{"formula": "Ca2ZnN2", "sg": "I4/mmm", "xc": "HSE06", "theoretical direct gap Eg^dir [eV]": 1.97, "expt.": "smallest direct gap 1.9 eV (crystalline Ca2ZnN2, powder)"}